Computed values

compound & symmetry & method & result & observed \\
\hline
K$_2$Mn$_2$O$_3$ & No. 14 & r²SCAN+U & elastic stiffness constant C$_{11}$ 106 GPa; elastic stiffness constant C$_{12}$ 49.1 GPa; elastic stiffness constant C$_{13}$ 37.3 GPa; elastic stiffness constant C$_{22}$ 114 GPa; elastic stiffness constant C$_{23}$ 61.9 GPa; elastic stiffness constant C$_{33}$ 105 GPa & - \\
Ca$_3$V$_2$O$_8$ & No. 12 & GW (G0W0@r²SCAN) & computed band gap 5.90 eV & Ca3V2O8 (R3c): optical gap 3.55 eV (powder, UV-vis diffuse reflectance onset) \\
Na4SiSe4 & Pnma & r²SCAN+rVV10 & ΔE$_{hull}$ 14 meV/atom; cohesive energy 3.36 eV per atom; mass density 3.17 g/cm³ & - \\
La$_4$PtSe$_3$ & No. 65 & HSE06 & computed band gap 0.00 eV & - \\
TiTaRh$_2$ & No. 123 & r2SCAN & formation energy from the elements -0.61 eV per atom & - \\
NpAsSe & P21/m & r2SCAN & magnetic moment 0.00 μB/atom & - \\
Ag$_2$HgGeTe$_4$ & No. 121 & r²SCAN+rVV10 & imaginary dielectric function ε$_2$ (interband only) at 0.5 eV 4.5; imaginary dielectric function ε$_2$ (interband only) at 0.75 eV 5.6; imaginary dielectric function ε$_2$ (interband only) at 1 eV 8.5; imaginary dielectric function ε$_2$ (interband only) at 1.25 eV 9.8; imaginary dielectric function ε$_2$ (interband only) at 1.5 eV 8.7; imaginary dielectric function ε$_2$ (interband only) at 2 eV 6.1 & - \\
Ta₂Ru₅CuB₂ & P4/mbm & r2SCAN & absorption cross section per unit volume of a small sphere in water from 400 to 700 nm 8.2 μm²/μm³; absorption cross section per unit volume of a small sphere in water from 700 to 1350 nm 3.6 μm²/μm³ & - \\
Ba$_2$YCoO$_5$ & No. 4 & r²SCAN+U & electron density-of-states effective mass 13 m_0; conduction-band effective DOS at 300 K 1.1e+21 cm^-3; energy offset of the next same-spin conduction band 0.00 eV; effective hole mass 25 m_0; valence-band density-of-states effective mass 17 m_0; valence band effective density of states N$_v$ at 300 K 1.8e+21 cm^-3 & - \\
UN & No. 166 & r2SCAN & magnetic moment 0.00 μB/atom & - \\
V$_4$AlSn & No. 65 & r2SCAN & volume 15.3 Å³/atom & - \\
C$_{10}$H$_{14}$Cl$_6$S$_2$Sb$_2$ & No. 14 & r²SCAN+rVV10 & 5s orbital population per Sb atom (occupied states) 1.9; Sb 5s-band center vs. VBM (occupied states) -7.26 eV; 5p orbital population per Sb atom (occupied states) 2.0; 2p orbital population per C atom (occupied states) 3.1; 1s orbital population per H atom (occupied states) 0.7; H 1s-band center vs. VBM (occupied states) -5.12 eV & - \\
InSnS$_3$ & No. 162 & r²SCAN+rVV10 shifted to the HSE06 gap & computed E$_{onset}$ − E$_g$ 1.03 eV; direct-transition absorption onset at α = 10 × 10⁴ cm⁻¹ 2.29 eV; α$_{direct}$ at λ = 589 nm 3.3 per μm; limiting efficiency of a 0.5-micrometre-thick solar cell based on the direct absorption spectrum 9.2 % & - \\
Na₂Rh₂US₆ & C2/m & r2SCAN & ΔE$_{hull}$ 28 meV/atom; cohesive energy 4.49 eV per atom; mass density 5.02 g/cm³; energy of formation including the spin-orbit interaction -1.195 eV per atom & - \\
Pd$_3$In$_2$Bi$_2$ & No. 166 & r²SCAN+rVV10 & g(E$_F$) 0.39 per eV per atom & - \\
KFeIrO$_6$ & No. 5 & r²SCAN+U & volume 14.9 Å³/atom & - \\
HfTaFe$_2$ & No. 225 & r2SCAN & g(E$_F$) 0.58 per eV per atom & - \\
Ba$_{12}$Ag$_6$Zn & No. 204 & r2SCAN & formation energy from the elements -0.15 eV per atom & - \\
Tl$_3$PbNi$_2$F$_9$ & No. 164 & r²SCAN+U & Néel temperature T$_N$ 57 K; mean-field ordering temperature 101 K; Weiss constant θ -101 K; total magnon bandwidth W$_{mag}$ 26 meV; maximum spin-wave velocity 9.6 km s⁻¹; slowest magnon speed 7.5 km s⁻¹ & - \\
CuZnMnSnSe$_4$ & No. 82 & r²SCAN+rVV10 & formation energy from the elements -0.53 eV per atom & - \\
CaPdAuGa$_2$ & No. 129 & r2SCAN & d$_{NN}$(Pd–Ga) 2.51 Å; d$_{NN}$(Au–Ga) 2.54 Å; d$_{NN}$(Ca–Au) 3.17 Å & - \\
YbZr$_2$Ru$_3$ & No. 123 & r2SCAN & magnetic moment 0.00 μB/atom & - \\
Ca4LaGa5 & P4/mmm & r2SCAN & λ at the reflectance dip 440 nm; reflectivity at the dip 55 % & - \\
Hf$_3$Zr$_3$FeTe$_2$ & No. 189 & r2SCAN & volume 20.9 Å³/atom & - \\